Crystal  Space group  Case  experimental value  Functional  Heat of formation [eV atom⁻¹]
IrAs3  Im-3  -  -  DFT (r2SCAN)  -0.49
Ta₂NbC₃  Immm, No. 71  -  -  DFT (r2SCAN)  -0.67
Pb₀.₇₄₅Sn₀.₂₅₅S  Fm3̄m, No. 225  random alloy  -  r2SCAN+rVV10  -0.61
Mn₀.₇₅Sc₀.₂₅CoSi  Pnma, No. 62  random alloy  -  DFT (r2SCAN)  -0.51
Hg₀.₇₃₃V₀.₂₆₇Se  F4̄3m, No. 216  random alloy  -  r2SCAN+rVV10  -0.32
Ti2Ag  I4/mmm  -  formation enthalpy -6.901 kJ/mol, or -0.02384 eV/atom (powder, direct synthesis calorimetry)  DFT (r2SCAN)  -0.04
Ni₀.₆₂₅Mg₀.₃₇₅TiO₃  R3̄, No. 148  random alloy  -  r2SCAN+U  -2.77
Ge₀.₆₂₅Fe₀.₃₇₅Se₂  I4̄2d, No. 122  random alloy  -  r2SCAN+rVV10  -0.20
Mn₄SiO₄(TeO₃)Br₂  P2₁/m, No. 11  -  -  r2SCAN+U+rVV10  -1.97
UAsP  P4/nmm, No. 129  -  -  DFT (r2SCAN)  -0.96
BN₀.₉₂₃As₀.₀₇₇  F4̄3m, No. 216  random alloy  -  DFT (r2SCAN)  -0.98
LaCu0.25Al0.75O3  R-3c  random alloy  -  DFT (r2SCAN)  -3.26
YVO₄  I4₁/amd, No. 141  -  -  DFT (r2SCAN)  -3.29
Pd₄S₀.₂₅Se₀.₇₅  P4̄2₁c, No. 114  random alloy  -  DFT (r2SCAN)  -0.18
HgTeS (S fraction 0.629)  F4̄3m, No. 216  random alloy  -  r2SCAN+rVV10  -0.17
Au(Al₀.₂₃₈In₀.₇₆₂)₂  Fm3̄m, No. 225  random alloy  -  DFT (r2SCAN)  -0.31
Al₂.₅Ni₁.₅C₃  R3̄m, No. 166  random alloy  -  DFT (r2SCAN)  0.27
Ni2Hf0.75Ta0.25Al  Fm-3m  random alloy  -  DFT (r2SCAN)  -0.60
fluorite-type SmH₂  -  -  formation enthalpy -187.4 kJ/mol (single crystal, 298 K)  DFT (r2SCAN)  -0.77
Mo0.625Cr0.375Te2  P63/mmc  random alloy  -  r2SCAN+rVV10  -0.25
Mo₀.₅Rh₀.₅O₂  P4₂/mnm, No. 136  random alloy  -  r2SCAN+U  -1.58
Zr₀.₅Hf₀.₅Ge₂  Cmcm, No. 63  random alloy  -  DFT (r2SCAN)  -0.55
Cu₂MoO₄(SeO₃)  P2₁/c, No. 14  -  -  r2SCAN+rVV10  -1.28
Gd₁.₈₃₃Y₁.₁₆₇GaO₆  Cmc2₁, No. 36  random alloy  -  DFT (r2SCAN)  -3.39
Ba₂YbReO₆  Fm3̄m, No. 225  -  -  DFT (r2SCAN)  -2.85
BaLa₂PdO₅  P4/mbm, No. 127  -  -  DFT (r2SCAN)  -2.90
AgIn(Se₀.₆₂₅S₀.₃₇₅)₂  I4̄2d, No. 122  random alloy  -  r2SCAN+rVV10  -0.52
YAuTe₂  R3m, No. 160  -  -  r2SCAN+rVV10  -1.00
Gd0.625Ca0.375TiO3  Pnma  random alloy  -  r2SCAN+U  -3.51
As4Se3  R-3m  -  -  r2SCAN+rVV10  -0.06
Eu₂Co(SO₄)₂(TeO₃)₂  P1̄, No. 2  -  -  r2SCAN+U  -1.97
ZrOs  Pm-3m  -  -  DFT (r2SCAN)  -0.62